Computed values

Calculations on Ge4HfV6Zr (space group Amm2, orthorhombic) (+1.2% isotropic strain within the (001) plane) with HSE06 yield a calculated bandgap energy of 0.00 eV.
Calculations on Nb3S4Se4Ti (space group P3m1, trigonal) (at 3 gigapascals) with HISS yield a calculated bandgap energy of 0.00 eV.
With HSE06, we obtain for Pd3O8 (space group R-3) a calculated bandgap energy of 0.00 eV.
Calculations on CoMn2Ni3W6 (space group P4mm, tetragonal) with WC yield a calculated bandgap energy of 0.00 eV.
With PBEsol+SOC, we obtain for HgMnZr2 (space group P4/mmm, tetragonal) (at 7.5 gigapascals) a calculated bandgap energy of 0.00 eV.
Calculations on Ag2Se (space group Cmcm, orthorhombic) (keeping the Ag2S lattice) with HSE06 (remark: doubtful: it relaxed to a cell whose proportions differ from the given one's by over 8%) yield a calculated bandgap energy of 1.59 eV. Measurements on unstrained Ag2Se (P212121) find a band gap of 0.07 eV (approximate).
Calculations on CdGeN2 (space group R-3m, rhombohedral) with HSE06 (remark: doubtful) yield a calculated bandgap energy of 0.35 eV.
With GGA-PBEsol, we obtain for trigonal Se (space group P3121) (remark: doubtful: the result may owe much to the strain of another method's geometry) a calculated bandgap energy of 1.20 eV. In experiments on Se (P3121), the band gap is 1.8 eV (hexagonal selenium, quoted experimental value).
Calculations on CuFe5Se8 (space group F-43m) with MVS yield a calculated bandgap energy of 0.00 eV.
Calculations on C34H44 (space group P-1, triclinic) (at 0.5 gigapascals) with HISS yield a calculated bandgap energy of 2.30 eV.
Calculations on Pt2Se5Te3Zr2 (space group Pm, monoclinic) (+1.6% [010] uniaxial strain) with HSE06 yield a calculated bandgap energy of 0.00 eV.
Calculations on Au2V (space group Cmcm, orthorhombic) (+1.2% isotropic strain within the (010) plane) with HSE06 yield a calculated bandgap energy of 0.00 eV.